Ni2NbSn in Fm-3m; HSEsol; lattice parameter along the a axis: 6.080 Å [observed: a = 6.16 Å (experimental value quoted from Boff 1996)]
CsSCN (cesium thiocyanate) in Pnma; vdW-DF2; volume per atom: 27.6 Å³/atom [observed: volume 26.31 Å³/atom (diffraction)]
RbBa2P5O15 in Pc, geometry optimized with r2SCAN; hybrid DFT (HSE06); theoretical bandgap energy: 7.12 eV
Sr2CuO2Cl2 (strontium copper oxychloride) in I4/mmm; DFT-PBE; μ_spin(Cu): 0.00 Bohr magnetons [observed: ordered moment 0.34 μB (for Cu, neutron scattering)]
Cs2MgGe3Se8 in P2_12_12_1; DFT-PBEsol; volume per atom: 30.8 Å³/atom [observed: volume 30.95 Å³/atom (293 K, diffraction)]
orthorhombic terbium manganite; DFT-PBE; ε(0): 23.0 [observed: static permittivity 15.91 (single crystal, along a, 5 K, infrared reflectivity)]
Heusler Ni2TiGa in Fm-3m; vdW-DF-cx; volume per atom: 12.4 Å³/atom [observed: volume 12.71 Å³/atom (diffraction)]
PbHfO3 in Pbam; DFT-PBE; formation energy per atom: -2.50 eV/atom
TlBiTe2 (thallium bismuth telluride) in R-3m; HSE06+D3; theoretical E_g^dir: 0.52 eV
Bi2CdS4 in C2/m; rVV10; formation energy per atom: -0.49 eV/atom
RuGa2 in Fddd; DFT-PBEsol; formation energy per atom: -0.43 eV/atom [observed: formation enthalpy -123 kJ/mol (give or take 0.017, by direct synthesis calorimetry)]
Rb2ZrF6 (rubidium hexafluorozirconate) in P-3m1; LAK; lattice parameter along the a axis: 6.082 Å; c lattice constant: 4.715 Å [observed: a = 6.16, c = 4.82 Å (X-ray diffraction)]